| Formula | Symmetry | Case | experimental value | Theory | Remark | Highest zone-center phonon [cm⁻¹] |
|---|---|---|---|---|---|---|
| FeSi-type CoSi | - | (001) biaxial strain, ε = +1% | unstrained CoSi (P213): highest zone-centre phonon = 420 cm⁻¹ (single crystal, infrared reflectivity) | PET-OMAD-S (machine-learned potential) | without LO-TO splitting | 429 |
| ZrW3C4 | R-3m | - | - | SevenNet-l3i5 (machine-learned potential) | without LO-TO splitting | 597 |